Co6MoTa (space group P-6m2, hexagonal); EAM (force field); volume per atom: 12.1 A^3/atom
CuAsF4 (space group Cmmm, orthorhombic); DFT-PBE; volume per atom: 14.4 A^3/atom
Cu (space group Fm-3m); BLYP; volume per atom: 12.4 A^3/atom [experiment: volume 11.50 Å³/atom (diffraction)]
Ga2PAs (space group Cm), +3% biaxial strain in the (001) plane; GFN1-xTB (tight binding); volume per atom: 24.0 A^3/atom
SiSn (space group I-4m2); GFN1-xTB (tight binding); volume per atom: 18.9 A^3/atom
BaBC7 (space group Amm2, orthorhombic); DFT-PBE; volume per atom: 13.2 A^3/atom
pyrochlore La2Ti2O7 (space group Fd-3m); DFT-PBE; volume per atom: 13.1 A^3/atom [experiment: La2Ti2O7 (P21): volume 12.65 Å³/atom (diffraction)]
InS (space group P6_3/mmc, hexagonal); vdW-DF-cx; volume per atom: 26.4 A^3/atom [experiment: InS (Pnnm): volume 23.29 Å³/atom (diffraction)]